Calculated properties

1. Ni2Se in Cmcm, +2% [001] uniaxial strain, lateral dimensions fixed: rVV10 calculated band-gap energy 0.00 eV
2. ScHfAl4 in F-43m: PBEsol (remark: without LO-TO splitting) highest Γ-point phonon frequency 494 1/cm
3. Tl2HCl in P4/mmm: r2SCAN E_f -0.25 eV/atom
4. Na2UF8 in I4/mmm, (001) biaxial strain, ε = +3.6%: HSE06 calculated direct gap E_g,dir 4.889 eV, direction-averaged hole mass m_h (harmonic mean) 4.894 mₑ, E(ε) − E(0) 3.916 meV/atom, ⟨σ_∥⟩ (tension positive) 1.053 GPa
5. KRbU2O6 in Fm-3m, +3% [111] uniaxial strain, lateral dimensions fixed: HSE06 calculated band-gap energy 3.40 eV
6. Tl2BiO5 in C2/c: AM05 N(E) within ~0.4 eV of E_F 0.207 states/eV per atom
7. CdFeC2O6 in R-3, spin-paired calculation: PBE0 calculated band-gap energy 4.54 eV
8. Ti2VNi3 in R-3m, -1% uniaxial deformation along [1-100]: PET-MAD-S 1.6 (machine-learned potential) E(ε) − E(0) 1.034 meV/atom, uniaxial stress (tension positive) -2.539 GPa
9. InYPd5AsP in P4mm: MACE-MPA-0 (machine-learned potential) Voigt–Reuss–Hill shear modulus 27.78 GPa, aggregate Young's modulus Y (VRH) 76.86 GPa, elastic stiffness coefficient c11 153.9 GPa, elastic stiffness coefficient c12 72.28 GPa, elastic stiffness coefficient c13 99.29 GPa, elastic stiffness coefficient c33 139.0 GPa
10. BeS in P42/mnm: PBEsol E_f -1.04 eV/atom [measured: BeS (F-43m): formation enthalpy -55.8 kcal/mol (298 K)]
11. NdNiO2 in P4/mmm: HSEsol (remark: doubtful) net magnetization 0.52 μB per atom
12. ordered Hf0.5Zr0.5Fe2 in P-3m1, fixed HfTiFe4 cell: PBEsol polycrystalline transverse sound velocity 2.758 km/s, θ_D from the mean sound velocity 387.6 K
13. ZrIrSi in Pnma: HSE12s mean atomic volume 15.8 A^3/atom
14. BeMn3Te4 in P-4m2, +0.75% uniaxial deformation along [110]: r2SCAN largest local magnetic moment (spin contribution) 4.363 μB, E(ε) − E(0) 0.136 meV/atom, uniaxial stress (tension positive) 0.203 GPa
15. Ta3B4 in Immm: PET-OMat-S (machine-learned potential) mean atomic volume 10.4 A^3/atom [measured: volume 10.30 Å³/atom (diffraction)]
16. InAl4As4Sb in R3m, (0001) biaxial strain, ε = +0.5%: PBEsol conduction-band effective mass 0.07 mₑ
17. NiGeF4 in C2/c: PBEsol (remark: doubtful) direction-averaged hole mass m_h (harmonic mean) 4.602 mₑ
18. MnRhNiAl in Pmmm: r2SCAN mean atomic volume 12.9 A^3/atom
19. HfTiSi4C6 in Cm: MACE-MPA-0 (machine-learned potential) K_0 160 GPa
20. NaCl-type SrO: PBEsol mean atomic volume 16.8 A^3/atom [measured: volume 17.18 Å³/atom (diffraction)]
21. WMoSSe3 in Pm, -0.8% uniaxial strain along [010]: r2SCAN+D3(BJ) (remark: doubtful) conduction-band effective mass 0.63 mₑ
22. 2H-NbS2: LDA mean atomic volume 18.3 A^3/atom
23. D019 Ni3In, (0001) biaxial strain, ε = +4.5%: PBEsol strain along the (0001) plane normal -3.380 %
24. Co3PtPd in R3m, collinear AFM, moments changing sign from one (11-20) plane to the next: PBEsol N(E) within ~0.4 eV of E_F 1.911 states/eV per atom, largest local magnetic moment (spin contribution) 1.576 μB
25. Sc4Ag2PdAl in R-3m: PBEsol mean atomic volume 18.8 A^3/atom
26. RuPdAs in F-43m: MS1 E_f -0.27 eV/atom
27. NbZn2Tl in P4/mmm: PBEsol elastic stiffness coefficient c13 79.88 GPa, elastic stiffness coefficient c33 191.3 GPa, elastic stiffness coefficient c44 72.29 GPa, VRH Poisson's ratio 0.273, longitudinal wave velocity of the polycrystalline aggregate 4.495 km/s, polycrystalline transverse sound velocity 2.512 km/s
28. C12H8N2O4 in P-1, at a pressure of 2 GPa: HSE06+D3 d_max from N to its first coordination shell 1.337 Å, relative volume variation -9.471 %
29. Rh7Tl in Fm-3m: PBEsol lowest optical phonon frequency at Γ (imaginary shown as negative) 81.15 1/cm
30. Ta3Rh3Cu4 in P3m1: LDA (remark: doubtful: it includes the strain energy of another functional's geometry) E_f 0.17 eV/atom
31. Ta3Nb2Fe in Cmmm, collinear AFM, moments changing sign from one (110) plane to the next: PBEsol net magnetization 0.00 μB per atom
32. C10HgMn2O10 in P-1: HSE06 calculated band-gap energy 3.76 eV